How well do first-principles methods describe C4H4N2O2 (Pbca)?

Volume. Calculations give 9.6 Å³/atom with r²SCAN+rVV10. Measurements give 10.21 Å³/atom (130 K, diffraction).